Formula  Symmetry  Case  Method  Remark  Volume [A^3/atom]  measured
PbHgSSe  #160  -  MACE-MPA-0 (machine-learned potential)  -  34  -
WReO6  P4/mmm  -  PET-OMAD-S (machine-learned potential)  -  13  -
TaVNbCN$_{2}$  #38  -1.5% biaxial strain in the (010) plane  r2SCAN  -  11  -
SiZr$_{2}$GeO$_{8}$  #25  -  SevenNet-l3i5+D3(BJ) (machine-learned potential)  -  11  -
MoPt  #187  at 8 GPa  PBEsol  -  15  -
GeSb$_{2}$S$_{4}$  #119  -  PET-OMat-S (machine-learned potential)  -  23  -
Sn$_{11}$Si  #8  -  PET-OMat-S (machine-learned potential)  -  35  -
B4 ZnO  -  -  PET-OMat-S+D3(BJ) (machine-learned potential)  -  12  volume 11.90 Å³/atom (298 K, diffraction)
W2NbCrN4  P3m1  -1% biaxial strain in the (0001) plane  PBEsol  -  10  -
HfTiO$_{4}$  #31  -  PET-OMat-S (machine-learned potential)  -  12  -
LiBiI$_{4}$  #12  -  MACE-MPA-0+D3(BJ) (machine-learned potential)  -  37  -
half-Heusler LuNiSb  F-43m  -  PBE  -  21  volume 20.04 Å³/atom (diffraction)
Mn$_{2}$Ir$_{3}$Cu$_{3}$  #115  at 15 GPa  PBEsol  -  12  -
CoPt$_{2}$Si$_{6}$  #71  -  PET-OMat-S (machine-learned potential)  -  15  -
LuNi$_{2}$B$_{2}$C  #139  +1.2% biaxial strain in the (110) plane  PBEsol  -  10  -
CdCoO$_{2}$  #115  -  PBEsol  not the ground state  13  -
Y$_{2}$Pd$_{2}$SiTe  #160  -  PET-OMat-S (machine-learned potential)  -  23  -
Zr$_{3}$SiO$_{8}$  #215  +1.2% uniaxial strain along [110]  r2SCAN  -  11  -
TaRu  #166  -  PW91  -  16  TaRu (P4/mmm): volume 15.79 Å³/atom (diffraction)
SiO2  Pna21  +3.6% uniaxial strain along [001]  PBE+D3(BJ)  -  15  unstrained SiO2 (P3221): volume 12.57 Å³/atom (diffraction)
TaWN$_{2}$  #25  -  PBE  -  11  -
wurtzite GaAs  #186  -  Tersoff (force field)  -  23  GaAs (F-43m): volume 22.59 Å³/atom (diffraction)
half-Heusler MgAuSn  #216  -  LDA  -  21  volume 21.95 Å³/atom (diffraction)
LaTiSi  I41md  -  LDA  -  23  -